trigonal Ga₅AlN₆ (P31m, trigonal), +1.5% biaxial strain in the (0001) plane | PET-OMat-S+D3(BJ) (machine-learned potential) | average volume per atom: 11.6 A^3/atom
hexagonal SnGe₃ (P6̄m2, hexagonal) | GGA-PBE | average volume per atom: 26.9 A^3/atom
19H-silicon carbide (P3m1, trigonal) | GGA-PBEsol | average volume per atom: 10.3 A^3/atom; vs lab value: volume = 10.34 Å³/atom (diffraction)
cubic AuAgCd₂ (Fm3̄m, cubic) | MACE-MPA-0 (machine-learned potential) | average volume per atom: 19.3 A^3/atom; vs lab value: volume = 18.35 Å³/atom (diffraction)
trigonal YLuAl₂O₆ (P3̄m1, trigonal), +2% biaxial strain in the (10-10) plane | MACE-MPA-0 (machine-learned potential) | average volume per atom: 11.9 A^3/atom
Cd6HgTe7 (R3m) | RPBE | average volume per atom: 38.1 A^3/atom
monoclinic GaB₇N₆P₂ (Cm, monoclinic), at 1.5 GPa | PBE+D3(BJ) | average volume per atom: 10.5 A^3/atom
monoclinic GeSi₂N₄ (Pm, monoclinic) | GGA-PBEsol | average volume per atom: 11.1 A^3/atom
tetragonal NiAgCu (I4mm, tetragonal), at 3 GPa | PET-OMat-S (machine-learned potential) | average volume per atom: 13.1 A^3/atom
orthorhombic SrCaZrVO₆ (Pmmm, orthorhombic) | CHGNet 0.3.0 (machine-learned potential) | average volume per atom: 13.1 A^3/atom
trigonal YScAlN₃ (P3m1, trigonal) | GGA-PBEsol | average volume per atom: 11.2 A^3/atom
tetragonal CuBiTe₂ (P4̄m2, tetragonal) | SevenNet-0 (machine-learned potential) | average volume per atom: 34.4 A^3/atom